Computed values

With LDA, we obtain for LiNSr (P4₂/mmc) a volume of 17 Å³/atom.
With r2SCAN, we obtain for Sc2GaAlN4 (P4/mmm) (-2.4% biaxial strain in the (001) plane) a volume of 10 Å³/atom.
With Hartree-Fock, we obtain for ordered Mg₀.₂Cd₀.₈S₀.₄Se₀.₆ (R3m) (ε_[0001] = -1.5%, uniaxial) a volume of 29 Å³/atom.
Calculations on hcp Ru (P63/mmc) with PET-OMAD-S (machine-learned potential) yield a volume of 13 Å³/atom. In experiments on it, the volume is 13.57 Å³/atom (diffraction).
With PBEsol, we obtain for 2H delafossite AlCuO₂ (ε_[11̄00] = -3%, uniaxial) a volume of 10 Å³/atom. As measured, unstrained AlCuO2 (P63/mmc) has a volume of 9.99 Å³/atom (diffraction).
With HSE06+D3(BJ), we obtain for HfSn₂Te₆ (P3̄m1) (biaxially strained by +2% in the (0001) plane) a volume of 30 Å³/atom.
With LDA, we obtain for AuTa₃ (P4/mmm) a volume of 17 Å³/atom. In the lab, AuTa3 (Pm-3n) shows a volume of 17.78 Å³/atom (diffraction).
With r2SCAN, we obtain for AgZnZr₆ (Pm3̄) a volume of 21 Å³/atom.